DFT results

| crystal | space group | case | theory | remark | result | lab value |
|---|---|---|---|---|---|---|
| scandium silicide ScSi2 | Cmcm, No. 63 | - | MACE-MPA-0 (machine-learned potential) | - | volume 16.5 A^3/atom | ScSi2 (P6/mmm): volume = 15.02 Å³/atom (diffraction) |
| titanium bismuth iron oxide TiBi2FeO6 | R-3, No. 148 | - | r2SCAN | - | ΔE_f -1.91 eV atom⁻¹ | - |
| cubic antiperovskite Ca3GeO | Pm-3m, No. 221 | (001)-plane biaxial strain: +1% | HSE06 | doubtful | median optical transition energy 3.518 eV | - |
| Nb2TaVGe4Sb4 | I4mm, No. 107 | - | r2SCAN | - | ΔE_f -0.27 eV atom⁻¹ | - |